First-principles data

With r2SCAN, we obtain for SnYSbO6 (No. 149) an average volume per atom of 13.1 Å3/atom.

With r2SCAN, we obtain for Zr5AuN3 (No. 123) a ΔEf of -1.45 eV per atom.

With r2SCAN, we obtain for the Rh3LaB2 (10-10) surface (No. 191) a surface energy σ of 1.99 J m⁻².

Calculations on SnS2 (P42/nmc) with HSE06 yield a theoretical Eg^dir of 2.05 eV. Measurements on SnS2 (CdI2 type, P-3m1) find a smallest direct gap of 2.88 eV (single crystal, forbidden direct transitions, optical absorption).

Calculations on the (0001) surface of SrZnSi (P63/mmc) with RPBE yield an activation barrier Ea for dissociating gaseous NH3 on the surface, calculated with the RPBE functional of 0.19 eV, a RPBE activation energy for NH3* dissociation of 0.76 eV, an ETS for NH3 dissociation in RPBE of 0.19 eV, a RPBE E_ads(NH3, molecular) of -0.57 eV and a RPBE dissociative adsorption energy of NH3 (adjacent fragments) of -1.04 eV.

Calculations on KLuTiO4 (Pnma) with r2SCAN yield an average volume per atom of 15.1 Å3/atom.

With r2SCAN, we obtain for Li3SO4I (No. 186) an average volume per atom of 14.4 Å3/atom.

With PBE, we obtain for the AlSrGe (10-12) surface (No. 187) a surface energy σ of 0.76 J m⁻².

With r2SCAN, we obtain for MoS2: monolayer MoS2 with 2 C and 1 O added, and 2 S removed, structure 5191a3 a net change in energy since the start of -0.81 eV.

Calculations on BaSrSi2O6 (P21) (pH: 7) with a Pourbaix diagram (r²SCAN, with tabulated energies of ions and oxides) yield a ΔG_pbx (pH 7, 1.23 V) of 0.20 eV per atom, a fraction of atoms, not counting oxygen and hydrogen, that pass into solution or the gas phase at pH 7 and a potential of 1.23 V of 100 % and a volume of oxygen-bearing solid decomposition products relative to the original volume at 1.23 V and pH 7 of 0.0.

With PBE, we obtain for ThGe (Fm-3m) a crystal density of 8.99 g/cm3, an E_hull (compound itself excluded from the hull) of -80 meV per atom, a cohesive energy Ec of 5.78 eV per atom and a N(EF) of 0.32 per eV per atom. As measured, ThGe (Fm-3m) has a density of 9.17 g/cm³ (NaCl type, X-ray).

Calculations on a crystal of CuScO2 with magnesium doping of 10^18 per cm³, thermally annealed at 510 °C following 510 °C growth at anion share 0.53 and copper share 1 under hydrogen at 10^−1.5 bar with HSE06 with PBEsol spin-orbit shift (remark: hydrogen from H2 or its compound with the anion, whichever gives it the lower chemical potential) yield a thermal ionisation energy of the acceptor of 0.256 eV.

Calculations on LaPb4CsF12 (No. 5) with r2SCAN yield a magnetic moment per atom of 0.00 μ_B/atom.

With r²SCAN+rVV10, we obtain for Bi2Cs3Cl9 (No. 160) a crystal density of 4.18 g/cm3, an E_hull (compound itself excluded from the hull) of 7 meV per atom and a cohesive energy Ec of 3.16 eV per atom. In experiments on Bi2Cs3Cl9 (Pnma), the density is 3.848 g/cm³ (298 K).

Calculations on gold (111) with PBE yield a d-band center relative to the Fermi level of -3.38 eV, a lowest second-layer exchange energy of 0.00 eV, a deviation of OH above the scaling line of 0.13 eV and a η(ORR) of 0.749 V.

Calculations on RuTb2Ge2 (No. 12) with r2SCAN yield a ΔEf of -0.89 eV per atom.